Compound	Symmetry	System	Method	Remark	Result	experiment
AlB2-type VB2	P6/mmm	-	PBE	-	density 5.12 g/cm³; energy above competing phases -73 meV/atom; cohesive energy 6.71 eV/atom; states at Fermi level 0.42 per eV per atom	density = 5.07 g/cm³ (hexagonal, theoretical (X-ray) density), cohesive energy = 6.43 eV per atom (hexagonal, atomization energy from thermochemical data at 298 K)
Na2NiBr4	Cmmm, No. 65	-	r2SCAN+rVV10	-	largest atomic moment 1.57 μB; magnetisation 0.00 T; lead of parallel spins over the best other order -2 meV per magnetic atom	-
N3S4Br	Cmcm, No. 63	-	r2SCAN+D4	-	volume 22.4 Å³ per atom	-
Mn4Ni4SnAs3	P-43m, No. 215	-	r²SCAN	-	magnetic moment 1.28 μB per atom	-
rorisite (CaClF)	P4/nmm	-	r2SCAN0	-	computed band gap 8.43 eV	-
Li2Pd2Sn	R3m, No. 160	compare: mixture	LDA against the same mixture	-	energy in LDA above the mixture of its competing phases 20 meV per atom	-
NaIrPdZn3	P-6m2	-	r²SCAN	-	computed band gap 0.00 eV	-
As	P-3m1, No. 164	-	r2SCAN+rVV10	-	formation energy 0.21 eV per atom	As (γ, yellow, cubic): formation enthalpy = 3.5 kcal/mol (298 K)
Be3CrO5H	P-3m1, No. 164	-	r2SCAN+rVV10	-	computed band gap 2.37 eV	-
CeAgSi2	Cmcm	-	PBE	-	volume 19.4 Å³ per atom	-
TbLu3C2F2	R3m	-	r²SCAN	-	density 9.20 g/cm³; energy above competing phases 13 meV/atom; states at Fermi level 0.16 per eV per atom	-
Rb2Hg3Te4	Ibam, No. 72	-	r²SCAN	-	formation energy -0.61 eV per atom	-
NiO(OH)	Cm, No. 8	-	r2SCAN+U	-	largest atomic moment 1.01 μB; magnetisation 0.35 T; lead of parallel spins over the best other order 9.5 meV per magnetic atom	-
Pb3(PF6)F5	P1, No. 1	-	LDA	-	volume 13.5 Å³ per atom	-
Ta6SnGe	Pm-3	no spin	r²SCAN	-	density 14.88 g/cm³; cohesive energy 6.98 eV/atom; states at Fermi level 1.23 per eV per atom	-
MnCl2	Pbcn, No. 60	-	r2SCAN+U	-	magnetic moment 0.00 μB per atom	-
Sr2VMoO6	P21/c	-	r2SCAN+U	-	volume 12.2 Å³ per atom	-
double perovskite Lu2CoMnO6	-	-	r2SCAN+U	-	largest atomic moment 2.72 μB; magnetisation 0.66 T; lead of parallel spins over the best other order 6 meV per magnetic atom	saturation moment per atom = 0.6 μB (monoclinic double perovskite, ceramic, in a saturating field, 0.5 K, pulsed-field extraction magnetometry)
Fe2ClF5	Imm2, No. 44	-	r2SCAN+U	-	magnetic moment 0.00 μB per atom	-
double perovskite Ca2InTaO6	-	-	HSE06	-	computed least direct gap 5.90 eV; computed band gap with spin-orbit coupling 5.65 eV; density 6.28 g/cm³; energy above competing phases -8 meV/atom	-
Cs2Co3S4	Ibam, No. 72	double counting: fixed, kelvin: 600	PBEsol+DMFT at 600 K with a fixed double counting, paramagnetic	-	mass enhancement by DMFT 2.9; electronic heat capacity coefficient γ by DMFT, per formula unit 72.2 mJ/(mol K²); paramagnet's largest lasting local moment along one axis by DMFT 1.5 μB; largest instantaneous local moment along one axis by DMFT 1.95 μB	-
CoTi3S6	R-3, No. 148	-	r²SCAN	the magnetic order is undecided	largest atomic moment 1.78 μB; magnetisation 0.00 T; size of the spin polarisation at Fermi level 0.0 %; lead of parallel spins over the best other order -2 meV per magnetic atom	CoTi3S6 (phase not stated): saturation moment per atom = 0.05 μB (saturation moment, per intercalated metal atom)
LaCo2Ga2	I4/mmm, No. 139	-	r²SCAN	-	volume 17.8 Å³ per atom	-
K2PbF6	P-3m1, No. 164	-	r²SCAN	-	volume 15.9 Å³ per atom	-